{"formula": "Pb₂SSe", "sg": "C2/m", "xc": "HSE", "calculated electronic band gap [eV]": 0.86, "experimental value": "PbS0.5Se0.5 (alloy, Fm-3m): band gap 0.33 eV (300 K)"}
{"formula": "K₂YSbTe₄", "sg": "P2/m", "xc": "GGA-PBEsol", "calculated electronic band gap [eV]": 1.25}
{"formula": "In₄S₂Te₃Se", "sg": "P1", "case": "-2% biaxial strain parallel to (010)", "xc": "HSE", "calculated electronic band gap [eV]": 1.83}
{"formula": "ScNbO₄", "sg": "C2/m", "case": "+2.4% biaxial strain in (001), no Poisson relaxation", "xc": "HSE", "calculated electronic band gap [eV]": 4.79, "experimental value": "unstrained ScNbO4 (monoclinic wolframite-type, P2/c): band gap 4.8 eV (powder, UV-vis diffuse reflectance)"}
{"formula": "K2ThCu2S4", "sg": "C2/m", "case": "+1.5% biaxial strain in the (100) plane, other dimensions held", "xc": "CAM-B3LYP+SOC", "calculated electronic band gap [eV]": 4.94, "experimental value": "unstrained K2ThCu2S4 (C2/m): optical gap 2.17 eV (at an unstated temperature, by optical spectroscopy)"}
{"formula": "KIn₃F₄", "sg": "Pm", "xc": "mBJ", "calculated electronic band gap [eV]": 1.69}
{"formula": "Pd₃Si", "sg": "Pm-3m", "xc": "HISS", "calculated electronic band gap [eV]": 0.00}
{"formula": "ZnCdHgAsI3", "sg": "Pm", "xc": "LDA", "calculated electronic band gap [eV]": 0.67}
{"formula": "InGa", "sg": "P4/mmm", "case": "keeping the InSn lattice", "xc": "HSE", "calculated electronic band gap [eV]": 0.00}
{"formula": "CdSnPAs", "sg": "I2₁2₁2₁", "case": "+2% biaxial strain parallel to (100)", "xc": "HISS", "calculated electronic band gap [eV]": 0.96}
{"formula": "SrTiIrIn", "sg": "F-43m", "xc": "HSE", "calculated electronic band gap [eV]": 1.00}
{"formula": "cubic BAs", "case": "ε_[110] = +1.6%, uniaxial", "xc": "HSE", "calculated electronic band gap [eV]": 1.67, "experimental value": "unstrained BAs (zincblende, F-43m): band gap 1.83 eV (single crystal, UV-Vis transmission)"}
{"formula": "stannite Cu₂HgSiTe₄", "case": "ε_[100] = +1.6%, uniaxial", "xc": "HSE", "calculated electronic band gap [eV]": 0.77}
{"formula": "chalcopyrite MgSiAs₂", "case": "shear strain of +3.6% between the [001] and [100] directions", "xc": "DD-RSH-CAM", "calculated electronic band gap [eV]": 1.79, "experimental value": "unstrained MgSiAs2 (I-42d): band gap 1.83 eV"}
{"formula": "BaHBrCl", "sg": "Pm", "case": "+1% biaxial strain parallel to (001)", "xc": "mTASK", "calculated electronic band gap [eV]": 7.93}
{"formula": "GaB₃As₃Bi", "sg": "P3m1", "xc": "BLYP", "calculated electronic band gap [eV]": 0.00}
{"formula": "RbSnAs", "sg": "R3m", "xc": "HSE12", "calculated electronic band gap [eV]": 1.14}
{"formula": "InB₂As₂Sb", "sg": "Imm2", "xc": "HSE12s", "calculated electronic band gap [eV]": 0.00}
{"formula": "Ti3B2", "sg": "P4/mbm", "xc": "HSE", "calculated electronic band gap [eV]": 0.00}
{"formula": "L10 AuCu", "sg": "P4/mmm", "case": "ε_[100] = +1%, uniaxial", "xc": "GGA-PBEsol", "calculated electronic band gap [eV]": 0.00}
{"formula": "CsAuHgTe₂", "sg": "Cmme", "xc": "HSE", "calculated electronic band gap [eV]": 1.48}
{"formula": "LaYCuZn", "sg": "P4mm", "case": "keeping the LaYAuZn lattice", "xc": "HSE", "calculated electronic band gap [eV]": 0.00}
{"formula": "ZrZn", "sg": "P4/mmm", "xc": "BEEF-vdW", "calculated electronic band gap [eV]": 0.00}
{"formula": "Mg₄N₂BrI", "sg": "R-3m", "xc": "B3LYP+SOC", "calculated electronic band gap [eV]": 1.20}
{"formula": "Hg₃ZnSe₄", "sg": "R3m", "xc": "SG4", "calculated electronic band gap [eV]": 0.00}
{"formula": "CaO₂", "sg": "Immm", "xc": "r²SCAN+D3(BJ)+SOC", "calculated electronic band gap [eV]": 2.59}
{"formula": "In₄GaP₅", "sg": "I-4", "xc": "HSE", "calculated electronic band gap [eV]": 1.58, "experimental value": "Ga0.2In0.8P (alloy, F-43m): band gap 1.54 eV (single crystal, 300 K, direct, absorption)"}
{"formula": "SnSi₇", "sg": "Amm2", "xc": "HSE", "calculated electronic band gap [eV]": 0.71}
{"formula": "K₂H₂S", "sg": "C2/c", "xc": "HSE", "calculated electronic band gap [eV]": 4.82}
{"formula": "BiAlO₃", "sg": "Cm", "case": "keeping the BiGaO₃ lattice", "xc": "r²SCAN", "calculated electronic band gap [eV]": 2.77}
{"formula": "Ca₂NiPtGa", "sg": "Imm2", "case": "1.5 GPa", "xc": "r²SCAN+rVV10", "calculated electronic band gap [eV]": 0.00}
{"formula": "SbS", "sg": "P-3m1", "case": "shear strain of +1.5% between the [11-20] and [0001] directions", "xc": "r²SCAN", "calculated electronic band gap [eV]": 0.00}